First-principles data

Task: estimate the PBE result for CoAu2Cu [C2/m].
Answer: density of states within about 0.2 eV of the Fermi energy 0.934 states/eV per atom, spin polarization P close to the Fermi level -70.38 % and maximum local spin moment 1.714 Bohr magnetons

Task: estimate the WC result for tungsten semicarbide [P-31m].
Answer: density of states within about 0.2 eV of the Fermi energy 0.578 states/eV per atom

Q: What does PBE give for Sc4GeAlC2 [P-6m2] (uniaxial [0001] strain of -3%)?
A: The density of states within about 0.2 eV of the Fermi energy is 0.444 states/eV per atom, the strain energy is 10.00 meV atom⁻¹ and the σ_uniaxial (tensile > 0) is -5.905 GPa.

Task: estimate the optB88-vdW result for Ag5CdSn2 [Pmm2].
Answer: density of states within about 0.2 eV of the Fermi energy 0.254 states/eV per atom

Task: estimate the PBEsol result for PdNi3Si4 [Pm].
Answer: density of states within about 0.2 eV of the Fermi energy 0.261 states/eV per atom

Task: estimate the r2SCAN result for K4Cd2CS2 [P4/mmm].
Answer: density of states within about 0.2 eV of the Fermi energy 0.457 states/eV per atom

Q: What does PBE give for CSi3 [P3m1] (uniaxially strained by +2.4% along [0001], zero transverse strain)?
A: The density of states within about 0.2 eV of the Fermi energy is 0.221 states/eV per atom, the Fermi velocity averaged over the Fermi surface is 5.250 10⁵ m/s and the σ_uniaxial (tensile > 0) is 6.790 GPa.

Task: estimate the PBE result for FeIr3 [Pm-3m] (remark: not the ground state).
Answer: density of states within about 0.2 eV of the Fermi energy 1.226 states/eV per atom, spin polarization P close to the Fermi level 33.47 %, G_VRH 161.9 GPa, polycrystalline Young's modulus (Hill) 407.3 GPa, stiffness matrix element C11 441.2 GPa and stiffness matrix element C12 200.3 GPa

Q: What does revPBE give for antifluorite dimagnesium stannide (under +1.5% shear between [001] and [110])?
A: The density of states within about 0.2 eV of the Fermi energy is 0.080 states/eV per atom.

Q: What does RPBE give for Nb6PtPd [P4/mmm]?
A: The density of states within about 0.2 eV of the Fermi energy is 1.049 states/eV per atom.

Q: What does PBE give for ordered In0.5Ga0.5As [R-3m] ((0001) biaxial strain, ε = -0.8%)?
A: The density of states within about 0.2 eV of the Fermi energy is 0.577 states/eV per atom, the Fermi velocity averaged over the Fermi surface is 7.460 10⁵ m/s, the strain energy is 0.569 meV atom⁻¹ and the mean in-plane normal stress in the tension-positive convention is -0.504 GPa.

Task: estimate the PBE+D3(BJ) result for zinc silicon nitride [P-6m2].
Answer: density of states within about 0.2 eV of the Fermi energy 0.274 states/eV per atom and Fermi velocity averaged over the Fermi surface 5.027 10⁵ m/s

Task: estimate the PBE result for TaInS2 [P-6m2] (uniaxial [1-100] strain of +1%).
Answer: density of states within about 0.2 eV of the Fermi energy 0.315 states/eV per atom, Fermi velocity averaged over the Fermi surface 5.081 10⁵ m/s, strain energy 0.871 meV atom⁻¹ and σ_uniaxial (tensile > 0) 1.261 GPa

Q: What does MS2 give for In2CuSn [Fm-3m] (on the lattice of Ag2CuSn) (remark: doubtful)?
A: The density of states within about 0.2 eV of the Fermi energy is 0.449 states/eV per atom and the Fermi velocity averaged over the Fermi surface is 9.702 10⁵ m/s.

Task: estimate the PBE result for LiPt6Zn [P4/mmm].
Answer: density of states within about 0.2 eV of the Fermi energy 0.682 states/eV per atom

Q: What does PBEsol give for BVSi2 [R3m] (under 4 GPa)?
A: The density of states within about 0.2 eV of the Fermi energy is 0.446 states/eV per atom and the Fermi velocity averaged over the Fermi surface is 4.717 10⁵ m/s.

Task: estimate the LDA (VWN) result for Ta2Si3C5 [R3m].
Answer: density of states within about 0.2 eV of the Fermi energy 0.210 states/eV per atom

Q: What does r2SCAN give for Ga3As2Sb [P3m1] (at the lattice parameters of In3As2Sb) (remark: doubtful)?
A: The density of states within about 0.2 eV of the Fermi energy is 0.037 states/eV per atom.

Task: estimate the PBE result for Ti2HgC2 [P4mm] (on the lattice of Ti2HgN2) (remark: doubtful).
Answer: density of states within about 0.2 eV of the Fermi energy 0.177 states/eV per atom

Task: estimate the PBEsol result for a nanosheet of PbGeS2Se2.
Answer: density of states within about 0.2 eV of the Fermi energy 0.248 states/eV per atom

Q: What does LDA give for KMnP [P4/nmm] (remark: not the ground state)?
A: The density of states within about 0.2 eV of the Fermi energy is 0.815 states/eV per atom, the spin polarization P close to the Fermi level is -47.87 % and the maximum local spin moment is 1.609 Bohr magnetons.
Experimentally, it has an ordered moment of 3.96 μB (powder, for Mn, 12 K, neutron diffraction).

Task: estimate the LAK result for SiAl2 [I4/mmm].
Answer: density of states within about 0.2 eV of the Fermi energy 0.371 states/eV per atom

Task: estimate the PBEsol result for RuNiAl2 [Fm-3m].
Answer: density of states within about 0.2 eV of the Fermi energy 0.398 states/eV per atom, Fermi velocity averaged over the Fermi surface 4.503 10⁵ m/s, G_VRH 92.72 GPa, polycrystalline Young's modulus (Hill) 240.3 GPa, stiffness matrix element C11 276.2 GPa and stiffness matrix element C12 156.1 GPa

Q: What does r2SCAN+rVV10 give for ReWS2Se2 [P3m1]?
A: The density of states within about 0.2 eV of the Fermi energy is 0.485 states/eV per atom.